Computed values

Crystal; Symmetry; Case; Method; Remark; Result; experiment
LaZnSbO; P4/nmm; La on Zn's site, in the growth that favours it most; r2SCAN with HSE06 band edges; -; formation energy with the Fermi level at midgap 2.88 eV; -
Ca0.75La0.25VO3; Pnma; random alloy; r2SCAN+U; -; volume per atom 11 Å3/atom; -
C13H11CdCl2NO5; P21; (10-1) surface, ending in H over H (out of HCl), CN, H (out of C2H), C2H2 (out of C2H3), 3 C, H, H (out of C2H3), 2 C (out of C2H), Cl (out of HCl) and Cl, from the bulk band edges; r2SCAN+rVV10; -; VBM depth below vacuum 4.8 eV; -
ordered Zr₀.₅Ti₀.₅O₂; P2/c; point defect Tiᵢ; r2SCAN with HSE06 band edges; further charges may be stable; "(0/+1) level relative to the valence band maximum 3.88 eV; (0/+1) level's depth below the conduction band minimum 0.86 eV"; -
InTe; R-3m; point defect As_Te; DD-RSH-CAM; -; "(-1/0) level relative to the valence band maximum 0.03 eV; (-1/0) level's depth below the conduction band minimum 1.15 eV"; -
m-HfO₂; -; La_Hf-Y_Hf associate; HSE06; "the host may rearrange around La_Hf–Y_Hf(+1); a lower state of La_Hf–Y_Hf(+1) may be missing; shallow levels aren't counted"; highest charge state in which the defect is stable 1 e; -
GeHfTe; P4/nmm; point defect Va_Te⁰, Te-rich growth conditions; r2SCAN; -; energy of formation 3.4 eV; -
AuSnZnZr; Pmmm; (111) surface plane, AuSnZnZr termination above AuSnZnZr; r2SCAN; -; average surface stress (fxx + fyy)/2 (positive in tension) 1.5 N/m; -
C₂Nb₃Sn₂Zr; P3m1; (10-11) surface plane, Sn termination above Nb and C and, on the other side, Zr termination above C; r2SCAN; -; "surface energy averaged over both terminations 1.73 J/m^2; half the trace of the mean surface stress tensor (tensile positive) 2.4 N/m"; -
NiO₆ReSr₂; I4/m; -; r2SCAN; -; volume per atom 12 Å3/atom; volume = 12.17 Å³/atom (diffraction)
As₄Cu₆S₁₂Zn₃; R3; (11-20) surface plane, CuS termination above ZnS, from the bulk band edges; r2SCAN; -; VBM depth below vacuum 4.8 eV; -
GaO; Imm2; (010) surface plane, half a plane of O termination above Ga; r2SCAN; -; surface energy γ 1.3 J/m^2; -
Hf₂N₂S; Immm; point defect Hfᵢ; r2SCAN with HSE06 band edges; further charges may be stable; emission bandwidth at 300 K for electron capture by a center of charge +3 0.34 eV; -
CsCl-type PdZr; -; (111) surface plane, half a plane of Zr termination above Pd; r2SCAN; -; outward shift δz of outer Zr atoms with respect to mid-slab -0.21 angstrom; -
Sb₂SnZn; I-42d; point defect C_Sb; HSE06; -; "(-1/0) level relative to the valence band maximum 0.02 eV; (-1/0) level's depth below the conduction band minimum 0.56 eV"; -
Ba₂Ga₂MgP₄; C2/m; point defect Mg_Ga, at the chemical potential limit most favorable to the defect; r2SCAN with HSE06 band edges; -; "formation energy (charge +1, Fermi level at VBM) -0.51 eV; formation energy (charge -1, Fermi level at VBM) 0.65 eV"; -
AgCuS; Pnma; point defect Va_Cu; r2SCAN with HSE06 band edges; -; "(-1/0) level relative to the valence band maximum 0.03 eV; (-1/0) level's depth below the conduction band minimum 1.19 eV"; -
Ba₂Cd₂Cu₂S₅; C2/m; point defect Cd_Cu; r2SCAN with HSE06 band edges; -; "(-3/-1) level relative to the valence band maximum 2.11 eV; (-3/-1) level's depth below the conduction band minimum 0.08 eV"; -
Bi₂O₇Sr₂; Imma; -; r2SCAN; -; formation energy from the elements -1.9 eV per atom; -
ThCr2Ge2; I4/mmm; (103) surface, ending in Cr over Ge; r2SCAN; -; outward shift δz of outer Cr atoms with respect to mid-slab -0.26 angstrom; -
β-Mg2P2O7; C2/m; C on O's site, site 2c at 0 0 0.5, in the growth that favours it most; r2SCAN with HSE06 band edges; -; formation energy with the Fermi level at midgap 3.57 eV; -
GeRhSr; P4/nmm; -; r2SCAN+rVV10; -; theoretical Eg (monolayer) 0.00 eV; -
SnGeS3; P21/c; S on Ge's site; r2SCAN+rVV10 with HSE06 band edges; -; "(0/+2) level relative to the valence band maximum 0.58 eV; (0/+2) level's depth below the conduction band minimum 1.59 eV; (-1/0) level relative to the valence band maximum 0.67 eV; (-1/0) level's depth below the conduction band minimum 1.50 eV; (-2/-1) level relative to the valence band maximum 0.83 eV; (-2/-1) level's depth below the conduction band minimum 1.33 eV"; -
PdSe₂; P2₁/c; point defect Br_Se, at the chemical potential limit most favorable to the defect; r2SCAN+rVV10 with HSE06 band edges; further charges may be stable; "formation energy (charge 0, Fermi level at VBM) 1.57 eV; formation energy (charge -1, Fermi level at VBM) 2.33 eV"; -
AlMnPt; P6₃/mmc; (0001) surface plane, Mn termination above PtAl; r2SCAN; -; work function 3.2 eV; -
α-quartz O₂Si; -; S_O-Va_O associate; r2SCAN; "S_O–v_O(+2) has rearranged away from the named sites; S_O–v_O(+2) may not be converged"; (0/+2) level relative to the valence band maximum 1.80 eV; -
F₄Sn; I4/mmm; point defect Ga_Sn; r2SCAN+rVV10 with HSE06 band edges; further charges may be stable; "(-1/0) level relative to the valence band maximum 2.84 eV; (-1/0) level's depth below the conduction band minimum 2.84 eV"; -
Al2Se3; Cc; interstitial Al; r2SCAN+rVV10 with HSE06 band edges; -; "(+1/+3) level relative to the valence band maximum 1.27 eV; (+1/+3) level's depth below the conduction band minimum 1.70 eV; (0/+1) level relative to the valence band maximum 2.61 eV; (0/+1) level's depth below the conduction band minimum 0.35 eV; (-1/0) level relative to the valence band maximum 2.68 eV; (-1/0) level's depth below the conduction band minimum 0.29 eV"; -
BBiS₄Sn; P2₁; point defect Sn_Bi; r2SCAN+rVV10 with HSE06 band edges; further charges may be stable; "unpaired-electron count n_unp at a net charge of 0 1; unpaired-electron count n_unp at a net charge of -1 0.00"; -
rock salt PSc; -; (111) surface plane, half a plane of P termination above Sc; r2SCAN; -; outward shift δz of outer P atoms with respect to mid-slab -0.11 angstrom; -
C₇H₁₂Li₂O₁₁S; P-1; (100) surface plane, half a plane of H termination above half a plane of H₄O₄, H, HO, 2 C, half a plane of H and O, from the bulk band edges; HSE06; -; VBM depth below vacuum 6.3 eV; -
S₅Th₂; Pbcn; point defect P_S, on the 8d position, fractional coordinates 0.1, 0.4, 0.15; HSE06; -; "(-1/0) level relative to the valence band maximum 0.55 eV; (-1/0) level's depth below the conduction band minimum 2.18 eV"; -